| formula | symmetry | case | method | calculated E_gap [eV] | experimental value |
|---|---|---|---|---|---|
| tetragonal Zn4AuCu | P4/mmm | at the lattice parameters of Pd4AuCu | r2SCAN | 0.00 | - |
| monoclinic ZnWO4 | - | +1.2% axial strain in the [001] direction | LDA | 2.82 | - |
| tetragonal SiS2 | P42/nmc | at the lattice parameters of GeS2 | DD-RSH-CAM | 3.17 | - |
| K2Mg2AsP | P4mm | 1 + 1 superlattice | evGW0@PBEsol | 2.43 | - |
| Ta4Nb4NiPd3 | I4mm | at 3 GPa | HSE06 | 0.00 | - |
| antiperovskite Ca3SnO | - | ε_biax = +0.75% in the (111) plane | B1WC | 0.60 | - |
| tetragonal TaIrRhZn | I-4m2 | +0.75% axial strain in the [001] direction | HSE06 | 0.00 | - |
| Ca3GeO | Imma | +2.25% biaxial strain in the (001) plane, other dimensions held | r2SCAN+D3(BJ) | 0.37 | unstrained Ca3GeO (Imma): band gap 0.8 eV (powder, diffuse reflectance) |
| SrPbCdO2ICl | Cm | - | HISS+SOC | 3.69 | - |
| orthorhombic Ti2Co3Al | Cmmm | - | OFR2 | 0.00 | - |
| hexagonal Zr4AlC2As | P-6m2 | at the lattice parameters of Zr4SnC2As | HSE03 | 0.00 | - |
| tetragonal Zn2SbBr | P-4m2 | - | DD-RSH-CAM | 1.80 | - |
| orthorhombic ordered Cd0.5Zn0.5S0.5Se0.5 | Pmm2 | - | PBEsol+D3(BJ) | 0.98 | Cd0.5Zn0.5S0.5Se0.5 (wurtzite, P63mc): band gap 2.45 eV (film, 300 K, optical transmission) |
| Mg2CdZnSe4 | P-4m2 | +2% biaxial strain in the (110) plane | r2SCANh | 2.63 | - |
| cubic TaCu3 | Pm-3m | at the lattice parameters of VCu3 | rVV10 | 0.00 | - |
| trigonal SrAl2C2 | P-3m1 | ε_biax = +1% in the (0001) plane | LDA | 0.40 | - |